Computed values

formula; space group; system; theory; remark; result; experiment
Ge₂BiSbSe₅; #160; -; PBE0; doubtful: the step to a band edge, which was taken from another method's bands, may not hold here; calculated E_gap 0.49 eV; -
LiSr2ReO6; P4/mmm; P4/mmm order with 67% unlike pairs; PET-OMAD-S (machine-learned potential); -; ΔE relative to the Fm3̄m configuration 207.4 meV/atom; -
magnesium silicon arsenide; #33; -; vdW-DF-cx; -; hole effective mass (harmonic mean over directions) 0.286 m_e; -
silicon dioxide; #70; ε_[001] = +2.4%, uniaxial; PBEsol; -; "maximum first-shell bond length around oxygen 1.629 Å; mean lateral strain ε_lat -0.971 %"; -
MoW₂O₉; #65; ε_[001] = -1.6%, uniaxial; PBE; -; calculated E_gap 0.30 eV; -
Al₃LuO₆; #146; +0.75% biaxial strain parallel to (112̄0); SevenNet-l3i5 (machine-learned potential); -; volume 9.8 Å³/atom; -
MgGeNP; #156; +2% strain along [112̄0], no Poisson relaxation; optB88-vdW; -; electron band mass 0.31 m_e; -
lanthanum trifluoride; #62; +1% strain along [100], no Poisson relaxation; PBE; doubtful: the result may have an error that comes from the set-up or the analysis; hole effective mass (harmonic mean over directions) 7.777 m_e; -
V2NbTa2C5; Immm; +1.2% uniaxial strain along [010]; MACE-MPA-0 (machine-learned potential); -; volume 10.5 Å³/atom; -
disilicon dinitride oxide; #36; +2% biaxial strain parallel to (100); PBEsol; -; "maximum first-shell bond length around silicon 1.748 Å; lattice strain Δd/d0 of the (100) planes -0.926 %"; -
WNbO₄; #164; -; rev-vdW-DF2; -; volume 11.9 Å³/atom; -
Ru2PtNi; P4mm; +2.4% biaxial strain in the (001) plane, other dimensions held; MACE-MPA-0 (machine-learned potential); -; "E_strain 24.70 meV/atom; average in-plane stress (tensile positive) 11.24 GPa"; -
Nb₂PbBaO₆; #123; -; MACE-MPA-0 (machine-learned potential); -; volume 14.2 Å³/atom; -
SrVF6; Cmme; -; r2SCAN; -; net spin moment 0.12 μ_B/atom; -
FeCd₂AgO₄; #10; -; SCAN; doubtful: it includes the strain energy of another functional's geometry; enthalpy of formation -1.02 eV per atom; -
W2NbCN2; Pm; -; LDA; doubtful: it includes the strain energy of another functional's geometry; enthalpy of formation -0.66 eV per atom; -
CdHgSSe; P3m1; -; r2SCAN; doubtful: the gap is so narrow that the bands may be inverted; electron band mass 0.03 m_e; -
ordered Hf₀.₅Zr₀.₅N; #5; -; r2SCAN; -; enthalpy of formation -2.00 eV per atom; -
zinc-blende aluminum arsenide; #216; -2% biaxial strain parallel to (001); r2SCAN; -; volume 22.4 Å³/atom; unstrained AlAs (F-43m): volume = 22.67 Å³/atom (diffraction)
half-Heusler MnIrSb; -; +2.25% biaxial strain parallel to (111), zero out-of-plane strain; PBE; -; net spin moment 1.12 μ_B/atom; unstrained MnIrSb (C1_b half-Heusler, F-43m): saturation moment per atom = 1.27 μB
cementite-type nickel carbide; -; -; LDA; doubtful; "ρ_calc 8.962 g/cm3; unit cell dimension a 4.840 Å; cell length b 6.596 Å; unit-cell edge length c 4.367 Å"; Ni3C (R-3c): density = 7.95 g/cm³ (298 K)
cubic perovskite barium titanium oxide; -; -1.5% biaxial strain parallel to (001); GW (G0W0@PBE); -; calculated smallest direct gap 3.209 eV; unstrained BaTiO3 (Pm-3m): band gap = 3.41 eV (thermal gap from high-temperature equilibrium conductivity (above 600 C), conductivity minimum vs PO2)
ordered In₀.₅Ga₀.₅Se₀.₅Te₀.₅; #187; -; PET-MAD-S 1.6+D3(BJ) (machine-learned potential); without LO-TO splitting; highest-frequency Γ mode without LO–TO splitting 294 1/cm; -
BaTiNi2Sb2; R3m; -2% uniaxial strain along [0001]; PBEsol; -; "unit cell dimension a 4.282 Å; unit-cell edge length c 24.64 Å; ρ_calc 6.951 g/cm3; mean NN distance 2.536 Å; shortest bond length from Ni to its first coordination sphere 2.237 Å; maximum first-shell bond length around nickel 2.609 Å"; -
Te₂SO₉; #65; -; SevenNet-0 (machine-learned potential); -; bulk elastic modulus 115 GPa; -
NiFeMn; #156; [0001], [11̄00] shear strain component = +1.8%; PBEsol; -; "mean NN distance 2.371 Å; shortest bond length from Fe to its first coordination sphere 2.340 Å; maximum first-shell bond length around iron 2.509 Å"; -
CoCdO₂; #166; -; LDA+U; -; net spin moment 0.75 μ_B/atom; -
ordered AlP₀.₅As₀.₅; #160; -; PBE; -; hole effective mass (harmonic mean over directions) 0.281 m_e; -
ScSb3Se4Te2; R3m; -; LDA; doubtful: it includes the strain energy of another functional's geometry; enthalpy of formation -0.59 eV per atom; -
HfTi2VO8; P-4m2; -; LAK; doubtful: it includes the strain energy of another functional's geometry; enthalpy of formation -3.32 eV per atom; -
AuCu3-type lanthanum tristannide; -; -; PBE; -; lowest optical-branch frequency at the BZ center (negative for an imaginary mode) 52.44 1/cm; -
L12-ordered PtFe₃; -; +2% biaxial strain parallel to (001); EAM (force field); -; "E_strain -0.339 meV/atom; average in-plane stress (tensile positive) -1.310 GPa"; -